DFT results

Calculations on Hf3TiSe5Te3 (space group P3m1, No. 156) (pressurized to 8 GPa) with rVV10 yield a calculated VBM–CBM gap of 0.00 eV.
With HISS, we obtain for Mg2HgZn5Se8 (space group P3m1, No. 156) a cell volume per atom of 24.3 Å³/atom.
With HSE06, we obtain for SiPdGe (space group P-62m, No. 189) a mean density of states in a window of roughly ±0.2 eV centred on EF of 0.408 states/eV per atom.
In the lab, Ga2O3 (C2/m) shows a volume of 10.44 Å³/atom (273 K, diffraction). With PBEsol, we obtain for Ga2O3 (space group R-3, No. 148) a cell volume per atom of 10.2 Å³/atom.
Calculations on AuBiS2 (space group R-3m, No. 166) (under biaxial strain of +1.5% in the (0001) plane) with WC yield a calculated minimum direct energy gap of 1.389 eV.
With HLE16, we obtain for CdHgZn2S4 (space group Cm, No. 8) ([010] axis strained by +1.5%, remaining dimensions unchanged) a calculated minimum direct energy gap of 2.220 eV.
Calculations on KIrF6 (space group R-3m, No. 166) with PBEsol yield a magnetization M of 0.25 μB per atom.
Calculations on MgSn5 (space group P-62m) with PET-MAD-S 1.6 (machine-learned potential) yield a lowest zone-center optical phonon frequency (negative if imaginary) of -30.29 cm^-1.
With PBEsol+SOC, we obtain for BaGe2 (space group I4_1/amd, No. 141) (at the lattice parameters of BaSi2) a mean density of states in a window of roughly ±0.2 eV centred on EF of 0.321 states/eV per atom.
With OFR2, we obtain for Ge2Sb2S2Te3 (space group R3m, No. 160) a directional harmonic mean hole mass ⟨1/mh*⟩⁻¹ of 0.348 m_0.
With PBEsol, we obtain for TaWMo4 (space group P-3m1, No. 164) a formation energy from the elements of -0.08 eV atom⁻¹.
With r2SCAN, we obtain for L12 PtPd3 a mean density of states in a window of roughly ±0.2 eV centred on EF of 1.879 states/eV per atom, an average Fermi velocity of 2.740 10⁵ m/s, an isotropically averaged Drude plasma energy of 7.074 eV and a (ρλ)_avg over directions of 4.494 10⁻¹⁶ Ω m².
With r2SCAN, we obtain for Cu2AgAl3S6 (space group C2, No. 5) a cell volume per atom of 19.2 Å³/atom.
With PBEsol, we obtain for Ba2SrO3 (space group Immm, No. 71) an incompressibility of 81 GPa.
With r2SCAN, we obtain for CoBi2O6 (space group P-31m, No. 162) (remark: doubtful: two programs disagree under PBEsol) a mean NN distance of 2.119 angstrom, a lattice parameter c of 4.387 angstrom and an average Bi-site bond length (6 nearest neighbors) of 2.131 angstrom.
With MACE-MPA-0 (machine-learned potential), we obtain for AuGaS2 (space group R-3m, No. 166) an elastic modulus C44 of 14.64 GPa and a ν_VRH of 0.353.
With HSE06, we obtain for ZrTiC2 (space group P-3m1, No. 164) (at the lattice parameters of ZrTiN2) a calculated VBM–CBM gap of 0.00 eV.
Calculations on Fe8Ga2AlZn (space group P-1) with HSEsol yield a cell volume per atom of 12.3 Å³/atom.
Calculations on KInRuH6 (space group P312, No. 149) with PBEsol+DMFT yield a largest lasting magnetic moment of any d shell in the paramagnetic regime of 0.000 Bohr magnetons and a largest instantaneous d-shell magnetic moment of 1.302 Bohr magnetons.
With LDA, we obtain for Zn3Al3Sb2AsSe3 (space group Cm, No. 8) a cell volume per atom of 24.1 Å³/atom.
Calculations on SnReS2Se2 (space group P-6m2, No. 187) with rVV10 yield a lowest zone-center optical phonon frequency (negative if imaginary) of 26.06 cm^-1.
Calculations on CuAl5 (space group Pmmm, No. 47) with MACE-MPA-0 (machine-learned potential) yield a cell volume per atom of 15.5 Å³/atom.
With PBEsol, we obtain for CdBeZn2S4 (space group P3m1, No. 156) (+4.5% shear deformation between [1-100] and [0001]) (remark: without LO-TO splitting) a highest-frequency Γ mode without LO–TO splitting of 583 cm^-1.
Calculations on Sc2Se3 (space group R-3c, No. 167) with PET-MAD-S 1.6 (machine-learned potential) yield a lowest zone-center optical phonon frequency (negative if imaginary) of 85.00 cm^-1, an average lattice thermal conductivity at 300 K of 5.286 W/(m·K), a phonon thermal conductivity perpendicular to the c-axis at 300 K of 4.640 W/(m·K), a lattice thermal conductivity in the c direction at 300 K of 6.580 W/(m·K) and an average lattice thermal conductivity of the isotopically pure crystal at 300 K of 5.386 W/(m·K).